Calculated properties

Mn3B (P6322) by DFT-r2SCAN -> net magnetization μ₀M with unconstrained spin directions 0.00 T, EFM − E_min (minimum over collinear and non-collinear orders) 134 meV per magnetic atom
VWF6 (R-3) by DFT-r2SCAN -> magnetization M 0.62 Bohr magnetons per atom
Ag1 Se4 V2 (I4₁/amd, No. 141) by r²SCAN+rVV10 -> maximum atomic magnetic moment μ_max 1.72 Bohr magnetons, net magnetization 0.24 T, abs(P(EF)) 72 %, energy of the lowest non-ferromagnetic order relative to the ferromagnetic state 58 meV per magnetic atom
EuB3O6 (C2/c) by DFT-PBEsol -> f → unoccupied band transition energy within Hubbard-I 9.3 eV
Al1 O3 V1 (R3c, No. 161) by DFT-PBE -> magnetization M 0.40 Bohr magnetons per atom
ordered Mg₂Ge₀.₅Si₀.₅ (P4/mmm, No. 123) by DFT-r2SCAN -> average volume per atom 21.4 Å3/atom
Ba3 O12 Tm2 W2 (P4̄m2, No. 115) by DFT-PBE (remark: 4f moments left out) -> magnetization M 0.00 Bohr magnetons per atom
Gd1 Pa1 Pt2 (P2₁/m, No. 11) by DFT-r2SCAN -> average volume per atom 22.5 Å3/atom
Ca1 Ge2 Mn2 (I4/mmm, No. 139) by DFT-PBE -> average volume per atom 18.1 Å3/atom [experiment: volume = 18.92 Å³/atom (diffraction)]
Co1 Fe5 P2 (C2, No. 5) by DFT-r2SCAN -> volumetric mass density 7.36 g/cm3, ΔE vs. competing phases 31 meV per atom, cohesive energy per atom 4.62 eV atom⁻¹, electronic DOS g(EF) 0.57 per eV per atom
Co2 Cu1 (P3̄m1, No. 164) by DFT-r2SCAN -> volumetric mass density 9.13 g/cm3, ΔE vs. competing phases 51 meV per atom, cohesive energy per atom 4.40 eV atom⁻¹, electronic DOS g(EF) 0.60 per eV per atom
As2 Co1 O6 Si1 (Ima2, No. 46) by r²SCAN+U (remark: the magnetic order is undecided) -> magnetization M 0.30 Bohr magnetons per atom
LuCmO3 (Pnma) by DFT-r2SCAN -> enthalpy of formation -3.66 eV atom⁻¹
Li4 O7 V2 (C2/m, No. 12) by DFT-r2SCAN -> enthalpy of formation -2.54 eV atom⁻¹
InGaTe2 (I4/mcm) by DFT-PBEsol -> volumetric mass density 6.41 g/cm3, electronic DOS g(EF) 0.10 per eV per atom
LiCu2F6 (C2) by DFT-r2SCAN -> enthalpy of formation -2.08 eV atom⁻¹
MoFeP2 (P63/mmc) by DFT-r2SCAN -> shear elastic modulus 132 GPa, modulus of elasticity 322 GPa
F6 K2 Mg1 Mn1 (P4/mmm, No. 123) by r²SCAN+U -> calculated bandgap 4.32 eV
In7 Pt3 (Im3̄m, No. 229) by DFT-r2SCAN -> volumetric mass density 10.74 g/cm3, ΔE vs. competing phases 11 meV per atom, cohesive energy per atom 3.92 eV atom⁻¹, electronic DOS g(EF) 0.19 per eV per atom
Al7 Lu3 Pt4 (Immm, No. 71) by DFT-r2SCAN -> volumetric mass density 9.97 g/cm3, ΔE vs. competing phases 58 meV per atom, cohesive energy per atom 5.39 eV atom⁻¹, electronic DOS g(EF) 0.39 per eV per atom
ordered MnSe₀.₇₅S₀.₂₅ (R3m, No. 160) by DFT-PBE -> volumetric mass density 4.17 g/cm3, ΔE vs. competing phases -29 meV per atom, cohesive energy per atom 3.83 eV atom⁻¹
LuHfReNi (F-43m) by DFT-r2SCAN -> maximum atomic magnetic moment μ_max 0.37 Bohr magnetons, net magnetization 0.04 T, abs(P(EF)) 11 %, energy of the lowest non-ferromagnetic order relative to the ferromagnetic state 2.5 meV per magnetic atom
S2 Se1 Tm2 (P1, No. 1) by DFT-HSE06 (remark: 4f levels left out) -> calculated bandgap 2.84 eV
AuBrF (C2/m) by rev-vdW-DF2 -> average volume per atom 22.4 Å3/atom